Computed values

GW (G0W0 from PBE) predicts that rhombohedral Sb3AsSe3 (R3m, no. 160) has a calculated band gap of 1.32 eV.
HSE06@PBE gives rhombohedral ordered RuGe0.25Si0.75 (R3, no. 146) (under biaxial strain of -2% in the (0001) plane) (remark: doubtful: the step to a band edge, which was taken from another method's bands, may not hold here) a calculated band gap of 0.23 eV.
LDA gives cubic Ga4PN3 (P-43m, no. 215) (P = 10 GPa) a calculated band gap of 0.00 eV.
PBE predicts that cubic HfSiO4 (F-43m, no. 216) has a calculated band gap of 4.78 eV. Measurements on HfSiO4 (amorphous) find a band gap of 6.0 eV.
PBE+D3(BJ) predicts that rhombohedral Al2NP (R3m, no. 160) (under biaxial strain of -0.75% in the (0001) plane) has a calculated band gap of 0.00 eV.
GW (G0W0 from PBEsol) predicts that tetragonal Au2WS4 (P-42m, no. 111) has a calculated band gap of 1.31 eV.
GW (G0W0 from PBE) predicts that tetragonal AlBN2 (P-4m2, no. 115) (under biaxial strain of +2% in the (100) plane) has a calculated band gap of 4.30 eV.
WC predicts that ScCo2 (Fd-3m) has a calculated band gap of 0.00 eV. When it is measured, the band gap is 0 eV (MgCu2 type, a metal, no gap).
r2SCAN predicts that FeB-type TiSi (Pnma) (+2% uniaxial strain along [001], other dimensions held) has a calculated band gap of 0.00 eV. Experiment gives unstrained TiSi (Pnma) a band gap of 0 eV (metallic, no gap).
HSEsol gives tetragonal Ba2SrHf3O9 (P4mm, no. 99) (using the Ba2SrTi3O9 cell parameters) a calculated band gap of 5.05 eV.
PBE0 gives rhombohedral Sr2AlTaO6 (R-3, no. 148) a calculated band gap of 5.94 eV.
PBEsol gives antifluorite Li2O a calculated band gap of 4.82 eV. Measurements on it find a band gap of 8.0 eV.
WC gives rhombohedral ordered Sc0.5Ga0.5N (R-3m, no. 166) ((0001)-plane biaxial strain: +1%, cell clamped out of plane) a calculated band gap of 1.40 eV.
BLYP predicts that monoclinic CaZn5O6 (Cm, no. 8) has a calculated band gap of 1.36 eV.
PBE+D3(BJ) gives rhombohedral YVN2Br2 (R3m, no. 160) a calculated band gap of 0.91 eV.
PBE predicts that trigonal Mo2Cr2CN3 (P3m1, no. 156) (remark: doubtful) has a calculated band gap of 0.00 eV.
HSE03 gives tetragonal Mg2HgSeTe2 (I-4m2, no. 119) a calculated band gap of 1.41 eV.
BLYP gives orthorhombic IrNiGeSi (Pmc21, no. 26) (-1.5% [010] uniaxial strain, lateral dimensions fixed) a calculated band gap of 0.00 eV.
optB88-vdW gives hexagonal PdNiAs (P-62m, no. 189) (+2.4% [11-20] uniaxial strain) a calculated band gap of 0.00 eV.
HSE06@PBE gives trigonal Cd3Be3SSe5 (P3m1, no. 156) (under biaxial strain of -1.5% in the (0001) plane) a calculated band gap of 1.61 eV.
PBE gives tetragonal AlVSe4 (I-4, no. 82) (under biaxial strain of -2.4% in the (001) plane) a calculated band gap of 0.29 eV.
HSE06@PBE predicts that trigonal In2GaAlN4 (P3m1, no. 156) (under biaxial strain of -1% in the (0001) plane) has a calculated band gap of 1.48 eV.
r2SCAN gives monoclinic ordered Ta0.5Nb0.5W (C2/m, no. 12) (C2/m ordered phase, 67% dissimilar pairs) a calculated band gap of 0.00 eV.
PBEsol gives a sheet of FeTaSe4 (+1.2% uniaxial strain along a shortest lattice vector) a calculated band gap of 0.00 eV.